First-principles data

formula, space group, case, theory, remark, bulk modulus [GPa], lab value
Y4AgAuMg2, P4/nmm, superlattice with 2/2 periodicity, PET-OMat-S (machine-learned potential), -, 54, -
LaScPd2In2, P-3m1, -, PET-OMAD-S (machine-learned potential), -, 77, -
PtAuNiGa, P4/nmm, superlattice with 1/1 periodicity, SevenNet-l3i5 (machine-learned potential), -, 160, -
Li2LaBiSe4, P2/m, -, PET-OMat-S (machine-learned potential), -, 36, -
CsRbCd2SbBi, Pmm2, superlattice with 1/1 periodicity, PET-OMat-S (machine-learned potential), -, 16, -
HfNiGe, P-6m2, -, PET-OMat-S (machine-learned potential), -, 148, -
ZrScCu2Si2, P21/m, 1 + 1 superlattice, PET-OMat-S (machine-learned potential), -, 128, -
hcp Ag, P63/mmc, -, HSE06, -, 88, "Ag (Fm-3m): bulk modulus = 103.6 GPa (single crystal, from (C11+2C12)/3, ultrasonic)"
CaMg2Se3, P-3m1, -, PET-OMat-S+D3(BJ) (machine-learned potential), -, 62, -
TiCrMn, I4mm, -, PET-OMat-S (machine-learned potential), -, 181, -
PdPtIn3Ga, Cmme, superlattice with 1/1 periodicity, PET-MAD-S 1.6 (machine-learned potential), -, 89, -
ZnCdSb2P2, Pm, superlattice with 1/1 periodicity, PBEsol, -, 64, -
PdPtSi, P4/mmm, 2 + 2 superlattice, PET-OMat-S (machine-learned potential), -, 174, -
LaRuAl3, Pm-3m, -, MACE-MPA-0 (machine-learned potential), -, 93, -
TaNb2Mo3, Cmmm, -, PET-OMat-S (machine-learned potential), -, 215, -
LuScSe2, P-3m1, superlattice with 4/4 periodicity, PET-MAD-S 1.6 (machine-learned potential), -, 88, -
Co2Al2SiGe, P4mm, superlattice with 1/1 periodicity, PET-OMat-S (machine-learned potential), -, 135, -
ScCu2Ag2Sn, P-4m2, superlattice with 2/2 periodicity, PET-OMat-S (machine-learned potential), doubtful: it relaxed to a cell whose proportions differ from the given one's by over 8%, 89, -
ZrTiTa2Co2, Cmmm, superlattice with 1/1 periodicity, EAM (force field), -, 146, -
ZrGeO4, I41/amd, -, PBEsol, -, 205, ZrGeO4 (I41/a): bulk modulus = 238 GPa (high-pressure angle-dispersive powder X-ray diffraction)
Mn2Co4SiGe, P4/nmm, 2 + 2 superlattice, PBEsol, -, 235, -
CuCo2Sn, P4/mmm, -, SevenNet-l3i5 (machine-learned potential), -, 155, -
Ag2Sb2TeSe, Pmc21, superlattice with 1/1 periodicity, PET-OMat-S (machine-learned potential), -, 33, -
KNaCu2Se2, P-3m1, -, PBEsol, -, 42, -
Hf2Zr2FeCoNi2, Amm2, superlattice with 1/1 periodicity, SevenNet-0 (machine-learned potential), -, 142, -
Pb2H2O2ClBr, P3m1, -, MACE-MPA-0 (machine-learned potential), -, 38, -
AgAu, Pmma, superlattice with 3/3 periodicity, r2SCAN, -, 124, -
fluorite-type SnO2, -, -, rev-vdW-DF2, -, 173, SnO2 (P42/mnm): bulk modulus = 212.3 GPa (adiabatic)
SrMgBi, I4/mmm, -, PET-OMat-S (machine-learned potential), -, 33, -
ordered Hf0.5Ti0.5Nb2, C2/m, superlattice with 2/2 periodicity, PET-OMat-S (machine-learned potential), -, 133, -
WFePt2, P4/mmm, -, PBEsol, -, 267, -
TaRuCoAl, F-43m, -, MACE-MPA-0 (machine-learned potential), -, 247, -